PBE+D3(BJ) gives SnSSe in Cm a calculated energy gap of 0.78 eV. Experimentally, SnSSe (alloy, P-3m1) has a band gap of 1.59 eV (nanostructure, diffuse reflectance). PBEsol predicts that Ta in Im-3m has a DOS near EF (about ±0.2 eV) of 1.309 states/eV per atom and an avg. Fermi velocity vF of 6.095 10⁵ m/s. PBE gives SnGeSb2TeSe4 in Cm (remark: doubtful: the gap is so narrow that the bands may be crossed or inverted) a calculated energy gap of 0.09 eV. AM05 gives MgCd4HgSe6 in Cm a CBM effective mass of 0.07 m_e. WC gives substitutional W on the Zr site (W(Zr)) (14-fold site) in ZrTi2O in Cmmm (12.5% W substitution) a DOS near EF (about ±0.4 eV) of 0.770 states/eV per atom. LDA predicts that the (100) face of PbFCl-type ZrOS (thickness t = 14.4 Å) has an ionisation energy of 6.26 eV. LDA gives the (001) face of CaF2 in Pnma (thickness t = 13.9 Å) an electron affinity χ of 1.40 eV. PET-OMat-S (machine-learned potential) gives Au2Cu3 in C2/m an arithmetic mean of the Voigt and Reuss shear moduli of 27.10 GPa and a Hill-averaged Young's modulus of 76.26 GPa. r²SCAN+rVV10 gives the (111) face of antifluorite Rb2Se in Fm-3m (thickness t = 13.8 Å) an electron affinity χ of 1.06 eV. GFN1-xTB (tight binding) predicts that Pb substituting for Ge (site 1 of 2) in SiGe in P63mc (1 in 16) has a calculated highest occupied to lowest unoccupied eigenvalue gap of 0.000 eV. LAK predicts that a neutral missing Hf atom (v(Hf)) (15-fold site) in Hf5Ga3 in P6_3/mcm (Ga-rich limit, 32-atom supercell) (remark: doubtful: it includes the strain energy of another functional's geometry) has an E_form of 3.06 eV. PET-MAD-S 1.6+D3(BJ) (machine-learned potential) gives Rb2B2SeS5 in P2_1 a mean atomic volume of 23.2 A^3/atom. PBEsol predicts that the (001) face of R-MnO2 (thickness t = 7.0 Å) (remark: not the ground state) has an electron affinity χ of 6.05 eV. Measurements on MnO2 (β, P42/mnm) find an electron affinity of 5.29 eV (pyrolytic, high vacuum after heat treatment). r2SCAN predicts that a neutral Si vacancy (site 2 of 5) in SnSi5Ge6 in Pm (24-atom cell, from the pure elements) (remark: doubtful) has an E_form of 2.58 eV. PBEsol gives the (100) face of PtPdSi2 in Pmn2_1 (thickness t = 5.3 Å) (remark: doubtful: it includes the strain energy of another functional's geometry) a surface energy σ of 1.58 J m⁻². LDA predicts that the (11-20) face of Tl2VCS in P-6m2 (thickness t = 5.1 Å) has a mean nearest-neighbor separation of 2.309 angstrom, a film thickness t from the outermost nuclear positions of 4.183 angstrom and a minimum nearest-neighbour distance of 1.786 angstrom. PBE+D3(BJ) gives Nb substituting for Zr (next to 6 Te) in Zr2SeTe3 in P3m1 (12.5% Nb) a DOS near EF (about ±0.4 eV) of 0.543 states/eV per atom. PBEsol predicts that the (11-20) surface of Ga2PAs in P3m1 (5.9 Å film) has an electron affinity χ of 4.59 eV. PBE gives Si3Ge3N8 in C2 a mixing energy relative to Ge3N4 and Si3N4 in the I-43d structure of 2.057 meV/atom. PBEsol+D3(BJ) predicts that the (11-20) face of Al3InAsSb3 in R3m (thickness t = 4.3 Å) has a calculated lowest direct bandgap of 1.035 eV. PBEsol gives substitutional Ge on the N site (Ge(N)) (site 5 of 6) in In2Ga3AlN6 in P3m1 (4.17% Ge substitution) a cell parameter a of 3.307 angstrom, a lattice parameter c of 16.44 angstrom, a ⟨dNN⟩ (dopant site, 4-fold coordination) of 2.280 angstrom and a per-atom volume change ΔV/V0 of 3.448 %. PBE+D3(BJ) predicts that substitutional Si on the Ge site (Si(Ge)) (site 2 of 2) in α-Ge3N4 (1/12 substitution) (remark: doubtful: it includes the strain energy of another functional's geometry) has a substitution energy of -2.40 eV. r2SCAN predicts that CsRbCl2 in P-3m1 has a calculated energy gap of 5.62 eV. r2SCAN gives the (11-20) surface of MgSnN2 in R3m (8.4 Å film) an ionisation energy of 5.12 eV.